DFT results

[DFT (PBEsol)] Y₂PtPdBi₂ in R3m, #160: lattice constant a = 4.696 Å, lattice constant c = 22.96 Å, density = 10.19 g/cm³, mean distance to the nearest neighbour = 2.864 Å
[DFT (PBEsol)] Co3InSnS2 in R-3m, +2.25% shear strain between [11-20] and [0001]: energy relative to the unstrained cell = 1.482 meV/atom, shear stress = 1.376 GPa
[PET-OMat-S (machine-learned potential)] TiW₂MoSi₈ in Cmmm, #65: formation energy = -0.40 eV/atom
[DFT (PBEsol)] CoNiSi₄ in R3̄m, #166: density of states within about 0.2 eV of the Fermi level = 0.179 states/eV per atom
[DFT (PBEsol)] Sr₂HfMnO₆ in P4/mmm, #123, P = 5 GPa (remark: not the ground state): volume = 12.1 Å³/atom
[DFT (PBEsol)] Cu2FeSnS4 in Fmm2: volume = 19.0 Å³/atom; vs expt.: Cu2FeSnS4 (P-42m): volume 19.84 Å³/atom (diffraction)
[optB88-vdW] rock-salt TaC in Fm-3m: volume = 11.3 Å³/atom; vs expt.: volume 11.04 Å³/atom (diffraction)
[DFT (r2SCAN)] 2H-Ge, uniaxial strain ε = +0.8% along [112̄0]: lowest optical phonon at the zone centre (negative if imaginary) = 51.99 cm⁻¹
[PET-MAD-S 1.6+D3(BJ) (machine-learned potential)] MgI2 in R-3m: bulk modulus = 18 GPa
[DFT (PBEsol)] MgZn₂S₂Se in Imm2, #44, lattice fixed to that of CdZn₂S₂Se: mean electron effective mass = 0.16 m_e
[revTPSS] HfZr₂CN₂ in P3m1, #156, P = 8 GPa: density of states at the Fermi level = 0.302 states/eV per atom
[PET-OMAD-S (machine-learned potential)] MoReS2Te2 in Imm2: volume = 21.4 Å³/atom
[DFT (PBEsol)] MnFe₂ in P3̄m1, #164, -3% equibiaxial strain in (0001), other strain components zero: net magnetic moment = 1.58 μB/atom
[GW (G₀W₀@PBEsol)] zinc-blende GaN, ε_biax = +3% in the (110) plane: calculated smallest direct gap = 2.287 eV; vs expt.: unstrained GaN (zincblende, F-43m): band gap 3.3 eV (0 K)
[DFT (PBE)] KLiNb2O6 in R32 (remark: doubtful: it includes the strain energy of another functional's geometry): formation energy = -2.46 eV/atom
[PET-OMat-S (machine-learned potential)] Y₂GeMoS₈ in I4̄m2, #119, ε_biax = -1% in the (001) plane: volume = 24.9 Å³/atom